Simulation summary

Crystal	Space group	System	experiment	Theory	Result
InAlS3	P63/mmc	+0.5% uniaxial strain along [11-20]	-	DFT (PBEsol)	lattice constant c 15.20 Å; density 3.867 g/cm³; mean distance to the nearest neighbour 2.414 Å; shortest distance from S to its first shell of neighbours 2.272 Å; longest distance from S to its first shell of neighbours 2.653 Å; mean transverse strain -0.191 %
Al2InGaO6	R3	at 2 GPa	-	LAK	theoretical band gap 4.15 eV
CuAu-ordered Ga2PAs	-	-1% equibiaxial strain in (001)	-	DFT (PBE)	energy relative to the unstrained cell 1.722 meV/atom; mean in-plane stress, positive in tension -1.229 GPa
rhombohedral Li2TaNbO6 (lithium tantalum niobium oxide)	R3, rhombohedral	-	-	revPBE	theoretical smallest direct gap 4.165 eV
matlockite-type SrFCl	-	-	volume = 19.74 Å³/atom (diffraction)	DFT (PBEsol)	volume 19.3 Å³ per atom
tetragonal TiO2 (titanium(IV) oxide)	P42/nmc, tetragonal	-	TiO2 (anatase, I41/amd): band gap = 3.2 eV (bulk)	DFT (PBEsol)	theoretical band gap 2.48 eV
tetragonal HfGeSi2O8	I-4m2, tetragonal	using the HfZrSi2O8 cell parameters	-	hybrid DFT (HSE06)	theoretical band gap 2.29 eV
tetragonal Sc2GaN3 (scandium gallium nitride)	P4/mmm, tetragonal	-	-	DFT (PBEsol)	elastic constant C33 373.7 GPa; elastic constant C44 158.0 GPa; Poisson's ratio (Hill average) 0.214; longitudinal speed of sound in a polycrystal 8.840 km/s; transverse speed of sound in a polycrystal 5.332 km/s; elastic Debye temperature 797.3 K